| Crystal | Symmetry | Functional | Remark | Result | experimental value |
|---|---|---|---|---|---|
| BaTa₂N₄ | Cc, No. 9 | DFT-r2SCAN | - | c-axis hole mass m_h,c 1.7 m0; m_h* (∥ b) 6.8 m0; hole effective mass perpendicular to the bc plane 6.8 m0 | - |
| La12Ni6Si | Im-3 | DFT-r2SCAN | metallic, and in good metals electrons carry most of the heat | B/G 4.68; compressional wave velocity 2.78 km s⁻¹; transverse wave speed c_T 1.13 km s⁻¹; average speed of sound 1.28 km s⁻¹; Debye temperature θ_D 127 K; theoretical minimum κ_L 0.31 W/mK | - |
| HfGeS₃ | Pnma, No. 62 | r2SCAN+rVV10 shifted to the HSE06 gap | - | calculated offset of the absorption onset above the band gap 0.23 eV; threshold energy for direct absorption of 10 per micrometer 2.82 eV; α_direct at λ = 589 nm 0.71 per μm; photovoltaic efficiency limit of a 0.5 μm film from direct optical transitions 18.5 % | - |
| Cs₂PbCd₂Te₄ | C2/m, No. 12 | r2SCAN+rVV10 | - | EFG V_zz (Cd) -5.93 ×10²¹ V/m²; electric field gradient asymmetry η at the cadmium nucleus 0.50 | - |
| MgPd₂Sb | P4/mmm, No. 123 | DFT-r2SCAN | - | density of states at the Fermi energy including spin-orbit interaction 0.33 per eV per atom | - |
| KCmSe₂ | R3̄m, No. 166 | r2SCAN+rVV10 | - | hole eff. mass (ab plane) 0.71 m0; c-axis hole mass m_h,c 3.3 m0 | - |
| GdIrIn | P6̄2m, No. 189 | DFT-r2SCAN | - | Gd spin moment magnitude (with SOC) 7.05 μ_B | - |
| V4GeC2Sb | P-6m2 | DFT-r2SCAN | - | net magnetization 0.1 μ_B/atom | - |
| ordered Cd₀.₅Zn₀.₅Se | R3m, No. 160 | DFT-HSE06 | - | calculated VBM–CBM gap 1.7 eV | Cd0.5Zn0.5Se (alloy, F-43m): band gap = 2.1 eV (experimental value quoted from Adachi's 2009 compilation) |
| Tl₂RuOF₅ | I4mm, No. 107 | DFT-r2SCAN | - | net magnetization 0.0 μ_B/atom | - |
| Y₅Rh₄Sn | P4/mmm, No. 123 | DFT-r2SCAN | - | Fermi-level density of states 0.37 per eV per atom | - |
| RhSnBi | F4̄3m, No. 216 | DFT-r2SCAN | - | avg. Bader vol. (Rh) 20.9 Å3; avg. Bader vol. (Sn) 22.9 Å3; avg. Bader vol. (Bi) 25.8 Å3 | - |